crystal  space group  case  method  remark  calculated Eg [eV]  measured
ZrCuGe  P6₃/mmc  -  DFT (r2SCAN)  -  0.00  -
NbMoSeTe₃  P3m1  -  hybrid DFT (HSE06)  -  0.00  -
Ba2InO3F  P4/nmm  -1% biaxial strain in the (001) plane  DD-PBE0  -  4.69  unstrained Ba2InO3F (P4/nmm): band gap = 4.28 eV (powder, diffuse reflectance)
ordered MgS₀.₅Te₀.₅  P3m1  -  hybrid DFT (HSE06)  -  2.39  -
Pd3Sn  R-3m  -  PBEsol+DMFT  -  0.00  -
CaAg₂SnTe₄  I4̄2m  -  DFT (PBEsol)  -  0.54  -
Ga₂Se₃  Imm2  lattice fixed to that of Ga₂S₃  hybrid DFT (HSE06)  -  1.86  unstrained Ga2Se3 (phase not stated): band gap = 2.0 eV
Na₂RbPS₄  I4̄2m  -  hybrid DFT (HSE06)  -  3.83  -
Co3Ni  Pm-3m  at 6 GPa  hybrid DFT (HSE06)  -  0.00  -
Cs2OsO2F4  C2/m  -1.2% uniaxial strain along [001]  DD-r2SCANH  -  5.59  -
YTi₂AlC  P4/mmm  -  rSCAN  -  0.00  -
body-centered cubic Mo  -  uniaxially strained by -1.5% along [001]  hybrid DFT (HSE06)  -  0.00  unstrained Mo (Im-3m): band gap = 0 eV (a metal, no gap)
Pb3GeS3Se  Pmmm  -  r2SCAN+rVV10  doubtful: the gap is so narrow that the bands may be crossed or inverted  0.12  -
Lu₂Sc₂S₃O₄  Amm2  -  B1WC  -  3.00  -
Sc₂PbSb  R3̄m  -  r2SCAN+rVV10  -  0.00  -
Pd₉InSb₂  P3̄m1  -  hybrid DFT (HSE06)  -  0.00  -
AgInS2  R3m  -  DFT (r2SCAN)  -  0.00  AgInS2 (phase not stated): band gap = 1.9 eV
WVSiGe3  Amm2  -  HSE12+SOC  -  0.00  -
Cs₂TlInTe₂  Pm  1:1 superlattice  r2SCAN0  -  2.45  -
Al3AsSb2  I-4m2  -1.5% uniaxial strain along [001]  hybrid DFT (HSE06)  -  1.60  -
MnZn₃Te₄  P4̄2m  biaxial ε∥ = -0.8%, (110) plane  revM11  -  6.50  -
CdI2-type HfS₂  -  at a pressure of 4.5 GPa  HSE06+D3(BJ)  -  1.32  HfS2 (1T, CdI2-type, P-3m1) at ambient pressure: band gap = 1.99 eV (300 K, optical absorption)
BaSrMgB₂O₆  Cm  -  vdW-DF-C09  -  4.63  -
BaSrAg₄S₄  C2/m  -  hybrid DFT (HSE06)  -  1.84  -